Q: What does r2SCAN give for ThCr2Si2-type BaRh2As2 (I4/mmm)?
A: The lattice constant a is 4.054 angstrom and the lattice constant c is 13.03 angstrom.
Experimentally, it has a = 4.056, c = 12.797 Å (tetragonal ThCr2Si2 type, 293 K, single crystal X-ray diffraction).

Task: estimate the r2SCAN result for Zn substituting for Al (site 2 of 4) in kyanite (Al2SiO5) (P-1) (1 in 8).
Answer: lattice constant a 5.633 angstrom, lattice constant b 7.170 angstrom, lattice constant c 7.853 angstrom, average bond length at the dopant site (6 nearest neighbors) 2.025 angstrom and volume change per atom 1.943 %

Task: estimate the r2SCAN result for IrSb₂ (P2₁/c).
Answer: lattice constant a 6.647 angstrom, lattice constant b 6.593 angstrom, lattice constant c 6.747 angstrom, density ρ 10.78 g cm⁻³, average nearest-neighbor distance 2.637 angstrom and cell angle beta (conventional cell) 114.8 °
Measurements on it find a = 6.6, b = 6.5, c = 6.7 Å (on the paper's own axes) and a density of 11.17 g/cm³ (arsenopyrite, 298 K).

Task: estimate the rVV10 result for MnCoTe2 (P-4m2) (remark: doubtful).
Answer: lattice constant a 3.864 angstrom, lattice constant c 6.317 angstrom, density ρ 6.499 g cm⁻³, average nearest-neighbor distance 2.589 angstrom and mean interlayer d-spacing 6.317 angstrom

Q: What does r2SCAN give for Al substituting for Zn (AlZn) in NSr₃Zn (R3̄m) (1 in 7)?
A: The lattice constant a is 7.407 angstrom, the lattice constant c is 9.081 angstrom, the average bond length at the dopant site (12 nearest neighbors) is 3.683 angstrom and the volume change per atom is 0.226 %.

Task: estimate the r2SCAN result for Zn substituting for B in BaBiBS4 (P-1) (1 in 6).
Answer: lattice constant a 6.363 angstrom, lattice constant b 7.728 angstrom, lattice constant c 7.980 angstrom, average bond length at the dopant site (3 nearest neighbors) 2.198 angstrom and volume change per atom -0.090 %

Task: estimate the r2SCAN result for BaHfP₂ (C2/m).
Answer: lattice constant a 6.866 angstrom, lattice constant b 3.965 angstrom, lattice constant c 7.575 angstrom, density ρ 6.383 g cm⁻³, average nearest-neighbor distance 2.809 angstrom and average distance d_avg from Hf to the 6 nearest atoms 2.686 angstrom

Q: What does PBEsol give for a (110) thin film of CuLaRhY (about 10 Å thick)?
A: The lattice constant a is 4.931 angstrom, the lattice constant b is 6.973 angstrom, the average nearest-neighbor distance is 2.764 angstrom and the geometric thickness (center to center of the outermost atoms) is 7.971 angstrom.

Task: estimate the r2SCAN result for Hg substituting for In (next to 4 As) in In2Al5P2As5 (Cm) (1 in 6).
Answer: lattice constant a 17.78 angstrom, lattice constant b 4.001 angstrom, lattice constant c 9.990 angstrom, average bond length at the dopant site (4 nearest neighbors) 2.623 angstrom and volume change per atom -0.221 %

Task: estimate the r2SCAN result for P substituting for S (PS) (site 1 of 2) in Pb₅S₃Se₂ (Fmmm) (1 in 9).
Answer: lattice constant a 6.052 angstrom, lattice constant b 6.030 angstrom, lattice constant c 30.29 angstrom, average bond length at the dopant site (6 nearest neighbors) 2.958 angstrom and volume change per atom -0.692 %

Q: What does r2SCAN give for ScAu3O6 (P-1)?
A: The lattice constant a is 4.367 angstrom, the lattice constant b is 5.727 angstrom and the lattice constant c is 5.833 angstrom.

Task: estimate the r2SCAN result for bismuth tantalate (Pnc2).
Answer: lattice constant a 5.435 angstrom, lattice constant b 5.299 angstrom and lattice constant c 5.717 angstrom

Task: estimate the r2SCAN result for Fe substituting for Al (site 3 of 3) in In3Al3P5Sb (Pm) (1 in 6).
Answer: lattice constant a 5.847 angstrom, lattice constant b 4.003 angstrom, lattice constant c 12.33 angstrom, average bond length at the dopant site (4 nearest neighbors) 2.381 angstrom and volume change per atom -0.600 %

Task: estimate the HSE06 result for LiO (P-6m2).
Answer: lattice constant a 3.101 angstrom, lattice constant c 3.941 angstrom, density ρ 2.322 g cm⁻³, average nearest-neighbor distance 1.774 angstrom and shortest interatomic contact 1.494 angstrom
Experimentally, LiO (P63/mmc) has a density of 2.3 g/cm³.

Q: What does r2SCAN give for Al substituting for Ga (AlGa) in GaO₅ScSr₂ (Cm) (1 in 4)?
A: The lattice constant a is 8.232 angstrom, the lattice constant b is 15.06 angstrom, the lattice constant c is 5.704 angstrom, the average bond length at the dopant site (4 nearest neighbors) is 1.781 angstrom and the volume change per atom is -0.749 %.

Q: What does HSE06 give for FePtSb₂Zr₂ (I4̄2d)?
A: The lattice constant a is 6.216 angstrom, the lattice constant c is 12.31 angstrom, the density ρ is 9.452 g cm⁻³, the average nearest-neighbor distance is 2.648 angstrom and the average distance d_avg from Sb to the 10 nearest atoms is 2.933 angstrom.